WMoTe4 [P-3m1] (+1.6% biaxial strain in the (0001) plane) was studied in GLLB-SC, where its computed direct band gap equals 1.047 eV.
Within GGA-PBE, Ge₃Si₃N₈ [Pm] (under uniaxial strain of -1.5% in the [100] direction) is found to have a computed direct band gap of 3.193 eV.
In₄TeSe₂S [P3m1] was studied in PBE0@PBE, where its computed direct band gap equals 1.446 eV.
Within r²SCAN, Ga₇As₃PSb₃ [P1] is found to have a computed direct band gap of 0.456 eV.
Within PBE0, ZrSiC₂ [R3m] (fixed TiSiC₂ cell) is found to have a computed direct band gap of 2.366 eV.
LuGaO₃ [P6₃/mmc] ((11-20) biaxial strain, ε = -2.4%) was studied in HSE06@PBE, where its computed direct band gap equals 4.801 eV.
Within GGA-PBEsol, MgZn₃O₄ [P3m1] is found to have a computed direct band gap of 1.106 eV. When MgZn3O4 (alloy, P63mc) is measured, the band gap is 3.83 eV (film, optical absorption).
Within PBE0@PBE, W₃MoSe₄Te₄ [Pmm2] ((010) biaxial strain, ε = +1.5%) is found to have a computed direct band gap of 1.913 eV.
pyrite-type magnesium ditelluride ((111) biaxial strain, ε = +3%) was studied in GGA-PBEsol, where its computed direct band gap equals 1.105 eV.
Within HSE, vacancy-ordered double perovskite cesium tin(IV) iodide is found to have a computed direct band gap of 0.740 eV.
tetragonal barium titanate [P4mm] (under uniaxial strain of +1% in the [100] direction) was studied in GGA-PBEsol, where its computed direct band gap equals 2.168 eV. In experiments on unstrained BaTiO3 (tetragonal, P4mm), the smallest direct gap is 3.05 eV (single crystal, 298 K, from k^2 extrapolation, optical absorption edge).
Al₂NP [P3m1] (at 15 GPa) was studied in HSEsol, where its computed direct band gap equals 0.201 eV.